First-principles data

Formula & Symmetry & Method & ΔEf [eV atom⁻¹] & lab value \\
\hline
orthorhombic bismuth(III) telluride (Bi2Te3) & Pnma & HSE06+D3 & -0.21 & Bi2Te3 (hexagonal, R-3m): formation enthalpy -0.163 eV/atom (298 K) \\
SnGeO4 & I-4 & r2SCAN+rVV10 & -1.60 & - \\
wurtzite gallium bismuthide & - & HSE06+D3 & 0.05 & - \\
hexagonal InLaPt & P-62m & r2SCAN & -1.10 & - \\
rhombohedral FLa2N & R-3m & r2SCAN & -2.27 & - \\
trigonal Ca2O3Sr & P-3m1 & r2SCAN & -3.11 & - \\
monoclinic La3Pd4Zn7 & C2/m & r2SCAN & -0.61 & - \\
cubic MoSc & Pm-3m & PBEsol & 0.39 & - \\
Hf2ZrN2 & R-3m & r2SCAN & -1.63 & - \\
MnO2 & I4/m & r2SCAN+U & -1.83 & MnO2 (P42/mnm): formation enthalpy -521.3 kJ/mol, or -1.801 eV/atom (powder, 298.15 K, solid-state cell emf) \\
hexagonal zirconium monoxide & P-62m & r2SCAN & -2.92 & - \\
orthorhombic ordered Hf0.5Ti0.5O2 & P2_12_12 & r2SCAN & -3.52 & HfTiO4 (orthorhombic alpha-PbO2 type, disordered, Pbcn): formation enthalpy -2034 kJ/mol (powder, 298 K, oxide-melt solution calorimetry with tabulated oxide enthalpies) \\
RaSr3Ti4O12 & P4/mmm & r2SCANh & -3.43 & - \\
Ti3NbC4 & Cmmm & r2SCAN+rVV10 & -0.96 & - \\
orthorhombic BaGeSe4Zn & Ama2 & r2SCAN & -1.12 & - \\
Bi2O2(SO4) & P21/c & HSE06 & -1.30 & - \\
monoclinic O7Sc2Ti2 & C2/m & PBE0 & -3.48 & - \\
cubic HfLa3O & Pm-3m & r2SCAN+rVV10 & -1.12 & - \\
rhombohedral AlBBaO4 & R3 & HSE06 & -2.96 & - \\
cubic OSTi & P2_13 & r2SCAN & -2.31 & - \\
tetragonal Ga6LaRh & P4/mmm & r2SCAN & -0.60 & - \\
orthorhombic AlHf3O & Cmcm & r2SCAN & -1.33 & - \\
tetragonal Ga3Ru4V & I4/mmm & r2SCAN & -0.45 & - \\
tetragonal C4Ti3W & I4/mmm & r2SCAN & -0.79 & - \\